Lu6FeSb2 (P-62m): theory against experiment

Volume. Calculations give 23.83 Å³/atom with PBEsol, 25.06 Å³/atom with r2SCAN and 25.11 Å³/atom with PBE. Experiment gives 24.87 Å³/atom (diffraction).